Within HSEsol, Ti<sub>2</sub>Ag (I4/mmm) is found to have a volume of 16.6 Å³/atom. Within r²SCAN+rVV10, phenakite-type Li<sub>2</sub>BeF<sub>4</sub> is found to have a cohesive energy of 4.87 eV per atom. In experiments on PbS (Fm-3m), the zone-centre TO phonon is 70 cm⁻¹ (far-infrared spectroscopy). Within AM05, galena (PbS) is found to have a TO phonon at Γ of 59.1 cm⁻¹. In the lab, Nb2AlC (P63/mmc) shows a bulk modulus of 165 GPa (polycrystal, ultrasonic speeds of sound). Within PBEsol, 211 MAX phase Nb<sub>2</sub>AlC is found to have a bulk modulus of 185 GPa. Experiment gives VMoO5 (P4/n) an ordered moment of 0.41 μB (for V, 2 K, neutron powder diffraction). Within HSEsol, VMoO<sub>5</sub> (P4/n) is found to have a spin moment of V of 0.65 μB. When Sm (R-3m) is measured, the longitudinal speed of sound is 2.89 km/s, the transverse speed of sound is 1.618 km/s (293 K) and the Debye temperature is 169 K (calorimetric). Within r2SCAN, α-Sm is found to have a longitudinal speed of sound of 2.95 km/s, a transverse speed of sound of 1.74 km/s and a Debye temperature of 176 K. Experimentally, BiB3O6 (C2) has a bulk modulus of 38 GPa (high-pressure powder XRD). Within r²SCAN, Reuss's bound, as under hydrostatic pressure, α-BiB3O6 (C2) is found to have a bulk modulus of 28 GPa. Within rVV10, CeCoIn<sub>5</sub> (P4/mmm) is found to have a formation energy of -0.23 eV/atom. When MgTe2O5 (Pbcn) is measured, the volume is 14.44 Å³/atom (295 K, diffraction). MgTe<sub>2</sub>O<sub>5</sub> (Pbcn) was studied in r2SCAN, where its volume equals 14.6 Å³/atom. cryolite-type K<sub>3</sub>YF<sub>6</sub> (P2<sub>1</sub>/c) was studied in HSE06+D3, where its highest phonon at Γ with LO-TO splitting equals 477 cm⁻¹. Within PBEsol, α-CoI<sub>2</sub> is found to have a spin moment of Co of 0.89 μB. Within HSE06, stibiocolumbite (NbSbO<sub>4</sub>) is found to have an electronic permittivity of 5.06.